Simulation summary

With PBEsol, we obtain for monoclinic La4AgAuCu2Se8 [P2, No. 3] (remark: doubtful: the cell and its end members may not have kept one structure) a ΔE_mix vs. Pma2 La2AuCuSe4 and Pma2 La2AgCuSe4 of 0.071 meV atom⁻¹.
With LDA, we obtain for monoclinic GeSiN2O [Cc, No. 9] (remark: doubtful) a hole effective mass (harmonic mean over directions) of 4.591 m_0.
With r2SCAN+rVV10, we obtain for an atomically thin sheet of orthorhombic tin(II) oxide (SnO) [Pmn21, No. 31] (1L) an IP of 5.71 eV. In the lab, SnO (P4/nmm) shows an ionisation energy of 4.65 eV (film, p-type, measured in air, photoelectron spectroscopy in air).
Calculations on a thin film exposing the (100) face of aluminium antimonide (AlSb) (~14 Å thick, outermost Sb replaced by P) with PBE yield a calculated E_gap of 0.00 eV.
Calculations on a (110)-oriented cubic boron monophosphide surface (20.8 Å thick film) with PBEsol yield an E_surf of 2.23 J/m2.
Calculations on a (11-20)-oriented trigonal SrCdAlSi2 surface [P3m1, No. 156] (4.3 Å thick film) with PBE yield a N(E) within ~0.2 eV of E_F of 1.046 states/eV per atom.
Calculations on Mg3ZnSe3S [Amm2] with PBEsol yield a total (electronic + ionic) dielectric constant of 20.9.
With PBE+D2, we obtain for an atomically thin sheet of trigonal ordered In0.5Ga0.5S [P3m1, No. 156] (1L) (remark: doubtful) an IP of 6.22 eV.
Calculations on a neutral selenium vacancy (V_Se) in rhombohedral PbSnSSe [R3m, No. 160] (relative to the pure elements, supercell of 28 atoms) with PBE yield an E_form of 2.16 eV.
With MACE-MPA-0 (machine-learned potential), we obtain for a neutral Sn-on-Mg antisite in MgSn2O4 [Imma] (28-atom cell, from the pure elements) an E_form of 3.19 eV.
Calculations on a neutral aluminum vacancy (V_Al) in rhombohedral ordered Sc0.6Al0.4N [R-3m, No. 166] (40 atoms per supercell) with PBE (remark: doubtful: the moment doesn't fit the electron count, so bands are partly filled on this k-mesh) yield a total magnetization of the cell of 2.018 μ_B and a highest spin moment of any atom of 0.327 μ_B.
Calculations on tetragonal LaYAl4 [I-4m2, No. 119] with PBE yield a ρ_calc of 4.322 g/cc, an average nearest-neighbor distance of 2.996 angstrom, an Y–neighbour distance averaged over the 16 closest atoms of 3.362 angstrom and a La–neighbour distance averaged over the 16 closest atoms of 3.362 angstrom.
Calculations on monoclinic Ga5AlSb4As2 [C2, No. 5] with MACE-MPA-0+D3(BJ) (machine-learned potential) yield an incompressibility of 57 GPa.
Calculations on a (11-20)-oriented hexagonal TaNbCP surface [P-6m2, No. 187] (4.0 Å thick film) with PBEsol (remark: doubtful: the cells may differ in a second way, such as a distortion that only some of them made, so their differences needn't come from the stated change) yield a N(E) within ~0.2 eV of E_F of 0.599 states/eV per atom.
With PBE, we obtain for the (11-20) surface of rhombohedral dibarium nitride (Ba2N) [R-3m, No. 166] (6.0 Å thick film) an E_surf of 0.31 J/m2.
With PBEsol, we obtain for monoclinic InAlO3 [Cm, No. 8] a calculated E_gap of 1.79 eV.
With rigid-ion Morse (force field), we obtain for tetragonal Ba3SrZr2Sn2O12 [I4mm, No. 107] a volume of 14.3 Å³ per atom.
Calculations on delta′-NbN [P63/mmc] with MACE-MPA-0 (machine-learned potential) yield a volume of 10.9 Å³ per atom. Measurements on NbN (P63/mmc) find a volume of 10.55 Å³/atom (diffraction).
Calculations on tetragonal VTaC2 [P4/mmm, No. 123] with PBEsol yield a C13 of 120.7 GPa, a C33 of 741.0 GPa, a C44 of 186.1 GPa, a ν_H of 0.220, a polycrystalline longitudinal sound velocity of 7.715 km/s and a transverse elastic wave velocity in the polycrystal of 4.623 km/s.
Calculations on orthorhombic ordered Hf0.5Ti0.5Si2 [F222, No. 22] with MACE-MPA-0 (machine-learned potential) (remark: without LO-TO splitting) yield a highest Γ-point phonon frequency of 334 cm⁻¹.
Calculations on a sheet of FeSe [P4/nmm] (2 layers) with rev-vdW-DF2 (remark: doubtful) yield a cleavage energy of 0.39 J/m2.
With RPBE, we obtain for a (10-10)-oriented trigonal potassium germanium fluoride surface (14.6 Å thick film) (remark: doubtful: it includes the strain energy of another functional's geometry) an E_surf of 0.19 J/m2.
With r2SCAN, we obtain for a substitutional tantalum impurity at the rhenium site (Ta_Re) in cubic rhenium(VI) oxide (25% Ta doping) a N(E) within ~0.4 eV of E_F of 0.196 states/eV per atom.
Calculations on a substitutional vanadium impurity at the mercury site in cinnabar mercury(II) telluride [P3121, No. 152] (1/12 substitution) with MACE-MPA-0 (machine-learned potential) yield a substitution energy E_sub of 0.42 eV.